First-principles data

compound, symmetry, case, theory, remark, result, experiment
trigonal thallium lead niobium oxide TlPb2Nb3O10, P3m1, -, r2SCAN, or more, m_h* along the heaviest direction 50 m_e, -
gamma-PdCl2, P21/c, "temperature: 300, bands: hse06, doping: 19", "Boltzmann transport at a constant relaxation time (r²SCAN's bands fitted to HSE06's, with spin-orbit coupling)", -, "S (n_e = 10¹⁹ cm⁻³, T = 300 K, constant τ) -328 μV K⁻¹; conductivity mass of electrons (n = 10¹⁹ cm⁻³, T = 300 K) 0.75 m_e; N_v*K* (n-type, 10¹⁹ cm⁻³, 300 K) 2.2; (S²σ)_max for electron doping (CRTA, τ = 10 fs, T = 300 K) 8.0 μW/(cm K²); doping-optimised n-type power factor along the most favourable axis at 300 K for a 10 fs scattering time 12.9 μW/(cm K²); n-type power factor anisotropy at 300 K (best-axis peak over worst-axis value at the same doping) 3.0", -
monoclinic NaAuAs2I8, C2, -, r2SCAN, -, net magnetic moment μ 0.00 μB/atom, -
tetragonal La2Mg intermetallic, I4/mmm, -, linear response in PBEsol, -, electron-phonon coupling constant 0.97, -
tetragonal CsRh2Bi2 intermetallic, I4/mmm, -, r2SCAN, -, "signed spin polarisation of the current (majority +, minority −) 0.0 %; min. plasma freq. over all directions 1.93 eV; largest principal plasma frequency 3.47 eV; ρλ product 30.5 10⁻¹⁶ Ω m²; ρ_0λ along the optimal transport axis 23.3 10⁻¹⁶ Ω m²; ρ_0λ along the worst transport axis 80.2 10⁻¹⁶ Ω m²", -
hexagonal YNiPt3Cu intermetallic, P-6m2, -, r2SCAN, -, E_f -0.65 eV atom⁻¹, -
cubic Sr3LaPd4 intermetallic, Im-3m, ISPIN = 1, r2SCAN, -, E_f -0.61 eV atom⁻¹, -
GeTe, R-3m, -, r²SCAN+rVV10, -, mean atomic volume 29.2 A^3/atom, GeTe (Fm-3m): volume = 26.81 Å³/atom (diffraction)
orthorhombic AgGaTeSe, Pna2_1, -, "r²SCAN+rVV10, averaged at 300 K", -, average hole effective mass 0.86 m_e, -
hexagonal LiSrTl intermetallic, P6_3/mmc, "wavelength: 300, thickness: 10", PBEsol, -, "lowest principal plasma energy 3.00 eV; ω_p,mid/ω_p,max (principal values) 0.72; transparency bandwidth above the lowest plasmon energy 0.00 eV; reflectance R at λ = 300 nm 43 %; Q_LSP (−ε′/ε″) at 300 nm 0.41; color coordinate L* 83", -
r-BN, R3m, -, HSE06, -, calculated min. direct gap 6.10 eV, "BN (hexagonal (layered), P63/mmc): smallest direct gap = 6.42 eV (film, 300 K, photocurrent excitation spectroscopy)"
monoclinic lithium scandium beryllium phosphide LiSc2Be8P8, C2/m, -, r2SCAN, -, density 2.47 g/cm3; energy relative to competing phases 24 meV per atom; cohesion energy 4.20 eV atom⁻¹; N(E_F) 0.15 per eV per atom, -